Calculated properties

A neutral Ge vacancy in Si4C3Ge [P-4m2] (32-atom cell, from the pure elements) was studied in PBEsol (remark: doubtful), where its formation energy equals -2.04 eV.
Pd1 Pt1 Si1 [I-4m2] was studied in vdW-DF-cx, where its density of states within about 0.4 eV of the Fermi energy equals 0.397 states/eV per atom.
A (110) slab of Al2 Cu1 Ni1 [P4/mmm] (4.1-Å-thick slab) was studied in PBE, where its work function φ equals 4.68 eV.
Ge3 N8 Si3 [P-6] was studied in r2SCAN, where its formation energy per atom equals -0.71 eV atom⁻¹.
Cu2 In1 La1 O4 [C2/m] was studied in PBE, where its Debye temperature from elastic constants equals 284.9 K.
Within LDA, a (100) film of Ag1 In1 (thickness t ≈ 7 Å (ordered-cell indices)) is found to have a work function φ of 4.52 eV.
Within r2SCAN, the (001) surface of AlN [Fm-3m] (10.1 Å film) is found to have an ionization energy of 4.93 eV. Measurements on AlN (P63mc) find an ionisation energy of 9.5 eV (air-exposed epitaxial film, unchanged after sputter and anneal, synchrotron ARUPS).
Mo4 Ti3 [C2/m] was studied in optB88-vdW, where its density of states within about 0.2 eV of the Fermi energy equals 1.099 states/eV per atom.
The (110) surface of diamond cubic Si [Fd-3m] (11.5 Å film, hydrogen-capped) was studied in optB88-vdW, where its CBM depth below vacuum equals 3.82 eV.
Within LDA, a (110) film of gallium nitride (GaN) (thickness of about 8 Å, with substitution of the outermost Ga by B) is found to have an ionization energy of 6.24 eV.
Within PET-OMAD-S (machine-learned potential), Al2 Ga2 N1 Sb3 [P-4m2] is found to have a mean atomic volume of 23.4 Å3/atom.
Cr1 Na4 O8 S1 [Amm2] was studied in PBE (remark: doubtful: it includes the strain energy of another functional's geometry), where its formation energy per atom equals -1.85 eV atom⁻¹.
Within rVV10, a sheet of Ge1 Sb2 Se1 Te3 [R3m] (1 monolayer) is found to have a computed band gap of 0.73 eV.
A (001) film of lanthanum dicarbide (LaC2) (thickness of about 13 Å, with substitution of the outermost C by B) was studied in PBEsol, where its density of states within about 0.2 eV of the Fermi energy equals 0.469 states/eV per atom.
A neutral zinc vacancy in Na2 O3 Zn2 [P21/c] (28-atom supercell, referenced to the pure elements) was studied in PBEsol+D3(BJ) (remark: doubtful: it includes the strain energy of another functional's geometry), where its formation energy equals 5.34 eV.
Within PBEsol, a (110) film of Ni1 Pt1 (slab thickness ca. 12 Å, Miller indices {100} in the underlying cubic lattice, Fe substitution at the outermost Pt positions) is found to have a net magnetization of 1.00 Bohr magnetons per atom.
Within r²SCAN+D4, a (100) slab of Hg1 Se4 Te1 Zn4 [Imm2] (6.3-Å-thick slab) is found to have a CBM depth below vacuum of 4.06 eV.
Bi substituting for Os in LiOsO3 [R-3c] (1 in 8) was studied in LDA, where its density of states within about 0.4 eV of the Fermi energy equals 0.544 states/eV per atom.
Within rSCAN, the (100) surface of monoclinic GaAlO3 [C2/m] (11.7 Å film) is found to have a CBM depth below vacuum of 3.37 eV.
A (11-20) slab of As1 Bi1 Ga1 In1 [R3m] (11.0-Å-thick slab) was studied in r²SCAN+D4 (remark: doubtful: it includes the strain energy of another functional's geometry), where its surface formation energy equals 0.55 J/m2.
Within r2SCAN, carbon substituting for nitrogen (next to 2 Ga and 2 Sc) in Al2 Ga3 N6 Sc1 [Cm] (x_C = 8.33%) is found to have a lattice parameter a of 11.80 angstrom, a length of lattice vector b of 3.200 angstrom, a unit-cell parameter c of 7.671 angstrom, an average distance from the impurity site to the 4 nearest atoms of 2.030 angstrom and a volumetric strain based on volume per atom of 1.047 %.
Within PET-OMAD-S+D3(BJ) (machine-learned potential), phosphorus substituting for arsenic (site 2 of 4) in Al2 As4 Ga3 Sb1 [Cm] (1 out of 12) is found to have an energy of substitution of -0.16 eV.
Within r2SCAN, a (0001) slab of Bi2 Ca1 Mg2 [P-3m1] (7.6-Å-thick slab) (remark: doubtful: it includes the strain energy of another functional's geometry) is found to have a surface formation energy of 0.55 J/m2.
magnesium silicon nitride (MgSiN2) [R-3m] was studied in r2SCAN, where its lattice parameter a equals 2.826 angstrom and its unit-cell parameter c equals 14.52 angstrom. As measured, it has a = 2.838, c = 14.558 Å (powder).
A sheet of Sb1 Sc3 Te6 was studied in PBE, where its ionization energy equals 5.45 eV.
A (100) slab of Al4 As5 Ga1 [Imm2] (8.0-Å-thick slab) was studied in PBEsol, where its surface formation energy equals 0.79 J/m2.
A (11-20) slab of titanium monosulfide (TiS) [P-6m2] (11.3-Å-thick slab) was studied in PBE (remark: doubtful: it includes the strain energy of another functional's geometry), where its surface formation energy equals 1.71 J/m2.
A sheet of S1 Se1 Sn1 [P21/m] (layer count 3) was studied in LDA, where its CBM depth below vacuum equals 5.60 eV.
A (100) slab of tantalum pentoxide (Ta2O5) [Cmmm] (7.7-Å-thick slab) was studied in PBE, where its CBM depth below vacuum equals 3.84 eV. When Ta2O5 (phase not stated) is measured, the electron affinity is 3.3 eV.
HfSn3O8 [C222] was studied in r2SCAN, where its lattice parameter a equals 5.635 angstrom, its length of lattice vector b equals 10.39 angstrom and its unit-cell parameter c equals 5.635 angstrom.
A (001) slab of iron trigallide (FeGa3) [P42/mnm] (9.9-Å-thick slab) was studied in PBEsol (remark: doubtful), where its computed band gap equals 0.00 eV.
A neutral native beryllium interstitial in Be1 Li1 P1 [P4/nmm] (48-atom supercell, referenced to the pure elements) was studied in PBE, where its formation energy equals 3.76 eV.